Calculated properties

crystal, symmetry, system, functional, remark, result, experiment
Ni2SiO4, Fd-3m, -, PBEsol, -, lattice constant a 8.021 Å; density 5.391 g/cm3; average distance from each atom to its closest neighbor 1.775 Å; minimum distance from Si to its nearest neighbors 1.666 Å; distance from Si to its farthest first-shell neighbor 1.666 Å, "a = 8.042 Å (spinel, X-ray powder diffraction), density = 5.351 g/cm³ (spinel, single crystal, 298 K)"
Sn2Ge3Si3, Cm, -1.2% uniaxial strain along [100], PET-MAD-S 1.6 (machine-learned potential), -, atomic volume 24 Å3/atom, -
B20 nickel monosilicide, P213, (001)-plane biaxial strain: -0.8%, PBE, -, atomic volume 11 Å3/atom, unstrained NiSi (Pnma): volume = 12.09 Å³/atom (diffraction)
Cd2SSe, P4/mmm, at 8 gigapascals, PBE, -, atomic volume 20 Å3/atom, -
CuPt-ordered In2PAs, R3m, +3% biaxial strain in the (0001) plane, GFN1-xTB (tight binding), -, lowest Γ-point phonon frequency excluding acoustic modes (imaginary reported as negative) 32.60 cm-1, -
Ga6AlP3As4, R3m, -, GFN1-xTB (tight binding), -, Hill shear modulus 32.93 GPa; Hill-averaged Young's modulus 84.00 GPa; single-crystal elastic constant C11 112.1 GPa; single-crystal elastic constant C12 41.59 GPa; single-crystal elastic constant C13 34.02 GPa; single-crystal elastic constant C33 117.6 GPa, -
CuAu-ordered AlGaN2, P-4m2, -, GW (G₀W₀@PBEsol), -, calculated bandgap energy 4.6 eV, -
NaLiSbNbS6, R3, -, PBE, -, calculated bandgap energy 0.6 eV, -
RuMoWO9, P4mm, (110)-plane biaxial strain: +2%, TPSS, doubtful, density of states within about 0.4 eV of the Fermi energy 0.328 states/eV per atom, -
BiAgPCl, Pmn21, -0.75% [100] uniaxial strain, rev-vdW-DF2, -, calculated minimum direct band gap 0.678 eV, -
antifluorite lithium telluride, -, at 0.5 gigapascals, r2SCAN, -, directionally averaged hole effective mass (harmonic mean) 0.493 m0, -
In3GaSe4, I-42m, on the lattice of In3GaS4, vdW-DF-cx, -, calculated bandgap energy 0.0 eV, -